Experiment gives Li2O (Fm-3m) a volume of 8.26 Å³/atom (diffraction). dilithium oxide (Li₂O) (space group Fm-3m, no. 225) was studied in PET-OMat-S (machine-learned potential), where its V/N equals 8.3 Å^3/atom.
In the lab, LiH (Fm-3m) shows a volume of 8.45 Å³/atom (diffraction). Within DFT (PBE), rock salt lithium hydride is found to have a V/N of 8.0 Å^3/atom.
Within DFT (PBEsol), B2 ruthenium monosilicide (-0.75% uniaxial deformation along [110]) is found to have a V/N of 12.3 Å^3/atom.
NbMoN₂ (space group Imm2, no. 44) was studied in r2SCAN meta-GGA, where its V/N equals 10.5 Å^3/atom.
In experiments on BaTe (Fm-3m), the volume is 42.62 Å³/atom (diffraction). Within PBE+D3(BJ), rock salt barium monotelluride (space group Fm-3m, no. 225) is found to have a V/N of 42.6 Å^3/atom.
Within r2SCAN meta-GGA, PtNiAl₃ (space group P3m1, no. 156) is found to have a V/N of 14.8 Å^3/atom.
In experiments on unstrained Ti2Pd (I4/mmm), the volume is 16.00 Å³/atom (diffraction). MoSi2-type Ti2Pd (space group I4/mmm) (+0.75% biaxial strain in the (001) plane) was studied in DFT (PBEsol), where its V/N equals 15.6 Å^3/atom.
In experiments on Li3Sb (P63/mmc), the volume is 19.88 Å³/atom (diffraction). hexagonal trilithium antimonide was studied in r2SCAN meta-GGA, where its V/N equals 19.7 Å^3/atom.
When HgTe (F-43m) is measured, the volume is 33.70 Å³/atom (diffraction). cubic mercury(II) telluride (space group F-43m, no. 216) was studied in DFT (PBEsol), where its V/N equals 34.6 Å^3/atom.
In experiments on KTaO3 (Pm-3m), the volume is 12.69 Å³/atom (298 K, diffraction). perovskite potassium metatantalate was studied in CHGNet 0.3.0 (machine-learned potential), where its V/N equals 13.1 Å^3/atom.
In the lab, LuZn (Pm-3m) shows a volume of 21.27 Å³/atom (diffraction). B2 LuZn (space group Pm-3m, no. 221) was studied in DFT (PBEsol), where its V/N equals 20.3 Å^3/atom.
In the lab, Sn (I4/mmm) shows a volume of 29.51 Å³/atom (diffraction). Within PET-OMat-S (machine-learned potential), bct elemental tin (space group I4/mmm, no. 139) is found to have a V/N of 27.8 Å^3/atom.
Heusler ZrCu₂Al (space group Fm-3m, no. 225) was studied in SevenNet-l3i5 (machine-learned potential), where its V/N equals 15.2 Å^3/atom.
When CdO (Fm-3m) is measured, the volume is 12.94 Å³/atom (diffraction). wurtzite cadmium monoxide was studied in DFT-LDA, where its V/N equals 15.6 Å^3/atom.
ordered Sn₀.₂₅Si₀.₂₅Ge₀.₅ (space group P-4m2, no. 115) was studied in rSCAN, where its V/N equals 24.9 Å^3/atom.
As measured, unstrained PbTiO3 (P4mm) has a volume of 12.62 Å³/atom (298 K, diffraction). Within DFT (PBEsol), tetragonal PbTiO3 (space group P4mm) (+2.4% biaxial strain in the (001) plane) is found to have a V/N of 12.6 Å^3/atom.
Experimentally, unstrained CdTe (F-43m) has a volume of 34.01 Å³/atom (diffraction). Within r2SCAN+D4, cadmium(II) telluride (CdTe) (-1.5% biaxial strain parallel to (110)) is found to have a V/N of 34.3 Å^3/atom.
TaBe2 (space group Fd-3m) was studied in r2SCAN meta-GGA, where its V/N equals 11.5 Å^3/atom.
Within r2SCAN+rVV10, AlB₂N₂P (space group I-4m2, no. 119) is found to have a V/N of 9.3 Å^3/atom.
antiperovskite Ti₃InN was studied in vdW-DF2, where its V/N equals 15.8 Å^3/atom.
Within DFT (PBEsol), zinc blende Si₀.₅Ge₀.₅ (space group F-43m, no. 216) (-2.4% biaxial strain parallel to (001)) is found to have a V/N of 20.8 Å^3/atom.
Within PBE+rVV10L, niobium hemicarbide (Nb₂C) (space group P-3m1, no. 164) (at a pressure of 6 GPa) is found to have a V/N of 13.7 Å^3/atom.
In the lab, LuH2 (Fm-3m) shows a volume of 10.62 Å³/atom (diffraction). fluorite-type LuH2 (space group Fm-3m) was studied in MS2, where its V/N equals 10.3 Å^3/atom.
Within PET-OMat-S (machine-learned potential), AlBAs2 (space group R3m) (at 5 GPa) is found to have a V/N of 17.7 Å^3/atom.